Calculated properties

[r2SCAN] BiTiO3 (P4mm, no. 99): density of states within about 0.4 eV of the Fermi level = 0.493 states/eV per atom
[PBE] fcc Pt: density of states within about 0.2 eV of the Fermi level = 1.838 states/eV per atom, mean Fermi velocity = 4.193 10⁵ m/s
[PET-OMAD-S+D3(BJ) (machine-learned potential)] ScAlB10N12 (Imm2): energy of formation = -1.1 eV per atom
[MACE-MPA-0 (machine-learned potential)] ordered Cd0.5Zn0.5Te (R3m, no. 160): energy of formation = -0.5 eV per atom
[PBE] CaMgTe4 (P21/c, no. 14) (remark: doubtful: it includes the strain energy of another functional's geometry): energy of mixing from MgTe2 and CaTe2 in the Pa-3 structure = 7.556 meV/atom
[PBEsol] Sn2SeO3 (R-3m): energy of formation = -1.2 eV per atom
[PBEsol] HfZr3Pt4Ge4 (P-43m, no. 215): density = 11.01 g/cm³, mean distance to the nearest neighbour = 2.649 Å, lattice constant a = 6.124 Å, mean distance from Zr to its 4 nearest neighbours = 2.655 Å, mean distance from Hf to its 4 nearest neighbours = 2.643 Å
[PBEsol] YSc2N3 (P-3m1, no. 164): energy of formation = -2.0 eV per atom
[PET-OMAD-S (machine-learned potential)] NaAgCl2(110) (P4/mmm, no. 123), 5.5 Å film: surface energy = 0.2 J/m²
[vdW-DF-cx] HfTiCl8 (P2): theoretical band gap = 2.4 eV
[r2SCAN] zinc-blende ZnS(110), 3.8 Å film: surface energy = 0.4 J/m²
[HSE06@PBE] ordered Sn0.5Ge0.5Se(110) (Cmc21, no. 36), 12.5 Å film: theoretical band gap = 1.6 eV
[PBE] beta-tin-type InSb (I-4m2), (100) surface, 11.9 Å film: mean distance to the nearest neighbour = 3.079 Å, distance between the film's outermost nuclei = 9.628 Å, shortest distance between two atoms = 3.068 Å
[HSEsol] c-BN, Al-for-B substitution, 1 in 27: theoretical widest gap near the Fermi level = 5.525 eV, theoretical gap between filled and empty levels = 5.525 eV [expt.: undoped BN (cubic, F-43m): band gap = 6.17 eV (single crystal, indirect, derived from free exciton emission, cathodoluminescence)]
[HSE06@PBE] Ta2O5(010) (Cmmm, no. 65), 13.1 Å film: electron affinity = 4.1 eV [expt.: Ta2O5 (phase not stated): electron affinity = 3.2 eV]
[PBE] Pt3Ge2(100) (Cmcm, no. 63), 3.5 Å film: ionization potential = 5.0 eV
[PBEsol] FeNbO4 (F222), Ni substituting for Fe, 1 in 6: net spin moment of the cell = 2.001 μB, largest spin moment on one atom = 3.642 μB
[PBEsol] HfZrGe2O8 (I-4m2, no. 119): lattice constant a = 6.703 Å, lattice constant c = 6.277 Å
[optB88-vdW] Sc3AlN4 (R-3m): theoretical band gap = 0.3 eV
[PBEsol] TaNb4N5 (P-6m2): density of states within about 0.4 eV of the Fermi level = 0.148 states/eV per atom, shear modulus (Hill average) = 232.4 GPa, Young's modulus (Hill average) = 568.7 GPa, elastic constant C11 = 614.4 GPa, elastic constant C12 = 223.5 GPa, elastic constant C13 = 150.2 GPa
[PBE] ordered Mg0.5Zn0.5O (P3m1, no. 156), neutral O vacancy (site 8 of 8), 48-atom cell: mean outward shift of the defect site's first shell of neighbours = -0.217 Å, largest shift of a host atom = 0.296 Å
[r2SCAN] LaYO3(11-20) (P-3m1, no. 164), 5.6 Å film (remark: doubtful: the cell's symmetry or starting geometry may have kept it from a lower structure): electron affinity = 1.1 eV
[r2SCAN] MnS (I-4m2): largest spin moment on one atom = 4.127 μB [expt.: MnS (α, Fm-3m): ordered moment = 5 μB (for Mn, low temperature, neutron diffraction)]
[LDA] Ge2Si(100) (Pmn21, no. 31), 7.8 Å film, hydrogen-capped: electron affinity = 3.5 eV
[PET-MAD-S 1.6 (machine-learned potential)] Li3TlTe3 (Pm-3m, no. 221): volume = 31 Å³ per atom
[PBEsol] InGaAs2 (P3m1), neutral As vacancy (site 6 of 6), 36-atom cell, from the pure elements: defect formation energy = 2.6 eV
[RPBE] ordered In0.5Ga0.5P (R3m, no. 160), Zn-for-In substitution (site 1 of 2), 1 in 8 (remark: doubtful: it includes the strain energy of another functional's geometry): substitution energy = 0.5 eV
[optB88-vdW] GeSe2 (P-3m1), sheet, 1 layer: cleavage energy = 0.4 J/m²
[HSE06@PBE] YTaO4(100) (I-4m2, no. 119), 8.0 Å film: theoretical band gap = 5.4 eV [expt.: YTaO4 (P2/c): optical gap = 5.1 eV (at an unstated temperature, from absorption and luminescence, on a powder)]
[r2SCAN] ScIn2Al3N6 (P3m1, no. 156) (remark: doubtful: it includes the strain energy of another functional's geometry): energy of mixing from InAlN2 and ScAlN2 in the P3m1 structure = 2.448 meV/atom
[PBE+D3(BJ)] MgCd3O4 (P-43m): energy of formation = -1.4 eV per atom
[r2SCAN] K5Ca2P3 (I4/mmm): elastic constant C44 = 14.18 GPa, Poisson's ratio (Hill average) = 0.234, longitudinal speed of sound in a polycrystal = 4.865 km/s, transverse speed of sound in a polycrystal = 2.867 km/s, elastic Debye temperature = 300.5 K